When a zinc-blende gallium(III) phosphide(1 1 0) slab (5.8 Å thick) is calculated with HSE06@PBE, the calculated bandgap energy is 1.14 eV. In the lab, bulk GaP (F-43m) shows a band gap of 2.27 eV.

When a polar lithium osmate(11$\bar{2}$0) slab (5.0 Å thick) is calculated with PBE, the electronic density of states near the Fermi level (within about 0.2 eV) is 0.546 states/eV per atom.

When substitutional Mg on the Al site (Mg$_{\mathrm{Al}}$) (site 1 of 2) in ordered Ga$_{0.75}$Al$_{0.25}$Sb (Cm, No. 8) (1 of 4 replaced) is calculated with r2SCAN, the calculated widest gap in the density of states around E$_F$ is 0.549 eV and the calculated energy gap between occupied and unoccupied states is 0.000 eV.

We ran HSE06@PBE on ordered Ga$_{0.75}$Al$_{0.25}$N (Cm, No. 8) and found that its calculated E$_g$^dir is 3.735 eV. In the lab, Ga0.75Al0.25N (alloy, P63mc) shows a band gap of 3.95 eV (film, 106 nm, 300 K, spectroscopic ellipsometry).

When an ordered Hf$_{0.5}$Ti$_{0.5}$Si$_2$(1 1 0) slab (F222, No. 22) (8.5 Å thick) is calculated with PBE, the electronic density of states near the Fermi level (within about 0.2 eV) is 0.611 states/eV per atom.

We ran MACE-MPA-0 (machine-learned potential) on the (100) surface of TiSi (Cmmm) (3.6 Å film) and found that its γ$_{surf}$ is 1.68 J/m2.

We ran PBE on a slab cut parallel to the (111) plane of PtFe$_3$ (roughly 11 angstroms thick) and found that its electronic density of states near the Fermi level (within about 0.2 eV) is 1.227 states/eV per atom, its spin polarisation near the Fermi level is -52.75 % and its maximum spin magnetic moment on a single atom is 2.778 μB.

We ran PBE0 on TiZrSrBaO$_6$ (I$\bar{4}$, No. 82) (remark: doubtful: it includes the strain energy of another functional's geometry) and found that its BaSrZr$_2$O$_6$–BaSrTi$_2$O$_6$ mixing energy (I$\bar{4}$2m endmembers as reference) is 3.557 meV/atom.

We ran PBE on a (001) film of AuSn4 (about 10 Å thick, with Ga for the outermost Sn) and found that its average nearest-neighbour interatomic distance is 2.711 Å, its thickness between the outermost atoms is 7.766 Å and its nearest-neighbor distance between a substituted site and the rest of the film is 2.579 Å.

We ran PBEsol on AlFe$_2$Mn (I4/mmm, No. 139) and found that its maximum spin magnetic moment on a single atom is 2.075 μB.

We ran MACE-MPA-0 (machine-learned potential) on the (110) surface of SnS2 (I-42d) (6.1 Å film) and found that its γ$_{surf}$ is 0.32 J/m2.

When an In$_3$Ru(0 0 1) slab (P4$_2$/mnm, No. 136) (3.6 Å thick) is calculated with PBEsol, the work function Φ is 4.13 eV.